First-principles data

compound, space group, system, functional, remark, volume [Å³/atom], measured
InGaSb₂, "P3m1, No. 156", -, PET-OMat-S (machine-learned potential), -, 33.4, -
ThSi, "P6₃/mmc, No. 194", +1.5% uniaxial strain along [0001], PET-OMat-S (machine-learned potential), -, 33.8, unstrained ThSi (Pnma): volume = 24.08 Å³/atom (diffraction)
zinc-blende ZnSe, -, -1.5% biaxial strain in the (001) plane, MACE-MPA-0 (machine-learned potential), -, 23.5, unstrained ZnSe (F-43m): volume = 22.76 Å³/atom (diffraction)
YMn₃CoB, "P6/mmm, No. 191", -, GGA-PBE, -, 13.2, -
MgRuP2, R3m, -, DFT-LDA, -, 20.0, -
NaH, Fm-3m, -, GGA-PBEsol, -, 13.8, volume = 14.53 Å³/atom (diffraction)
Cd3Cu3S5Se, Cm, -, PET-OMat-S (machine-learned potential), -, 22.1, -
NaInGeS₄, "P6₃, No. 173", -, PET-OMAD-S (machine-learned potential), -, 28.7, -
GaAl₂PAs₂, "P3m1, No. 156", -3.6% biaxial strain in the (0001) plane, PET-MAD-S 1.6 (machine-learned potential), -, 20.8, -
GeSi2N4, R3m, -2.4% uniaxial strain along [1-100], CHGNet 0.3.0 (machine-learned potential), -, 9.0, -
KNaH₂S₂, "Pm, No. 6", -1.5% biaxial strain in the (001) plane, GGA-PBE, -, 21.2, -
SrZn₂Ge₂, "I4/mmm, No. 139", +2% uniaxial strain along [100], r²SCAN, -, 20.5, -
Zr3Si3N8, Pm, -, WC, -, 13.6, -
HfSiO₄, "F4̄3m, No. 216", -0.8% biaxial strain in the (001) plane, SevenNet-l3i5 (machine-learned potential), -, 23.3, unstrained HfSiO4 (I41/amd): volume = 10.73 Å³/atom (diffraction)
Zn₅SeTe₄, "Imm2, No. 44", +1.5% biaxial strain in the (001) plane, r²SCAN, -, 27.7, -
GeSi₁₅, "Amm2, No. 38", -2.4% biaxial strain in the (010) plane, GFN1-xTB (tight binding), -, 21.5, -
zinc-blende HgTe, -, -, GGA-PBEsol, -, 34.5, volume = 33.70 Å³/atom (diffraction)
B2 WMo, -, -, GGA-PBE, -, 16.0, -
Mn₂SeTe, "P4/mmm, No. 123", -, MACE-MPA-0 (machine-learned potential), not the ground state, 22.1, -
α-ZrNBr, -, +1.6% biaxial strain in the (001) plane, MACE-MPA-0+D3(BJ) (machine-learned potential), -, 21.4, unstrained ZrNBr (Pmmn): volume = 21.37 Å³/atom (diffraction)
Tc₂N, "P6₃/mmc, No. 194", -, PET-MAD-S 1.6 (machine-learned potential), -, 11.2, -
CdMnSe2, C2/m, -1% biaxial strain in the (010) plane, GGA-PBEsol, -, 20.6, -
HfMoS4, P-6m2, -, vdW-DF2, -, 21.9, -
Al₃BSb₄, "P4̄3m, No. 215", -3% uniaxial strain along [001], GGA-PBE, -, 26.7, -
SnSiO₄, "Cmmm, No. 65", +0.75% biaxial strain in the (001) plane, rigid-ion Morse (force field), -, 10.2, -
A15 Nb₃Ge, -, -1% biaxial strain in the (110) plane, r²SCAN, -, 16.9, unstrained Nb3Ge (Pm-3n): volume = 17.25 Å³/atom (diffraction)
CoNiGeSi, P21, -, DFT-LDA, -, 11.2, -
6H-SiC, "P6₃mc, No. 186", -, GGA-PBE, -, 10.5, "volume = 10.36 Å³/atom (6-layer polytype, diffraction)"
VTiCN, "Cm, No. 8", -, GGA-PBEsol, -, 9.1, -
ε-W₂C, -, -, PET-OMAD-S (machine-learned potential), -, 12.4, -
GaNbC₂, "P6₃mc, No. 186", -, r²SCAN+rVV10, -, 13.4, -
PdNi₂, "Immm, No. 71", +0.75% uniaxial strain along [001], MEAM (force field), -, 12.4, -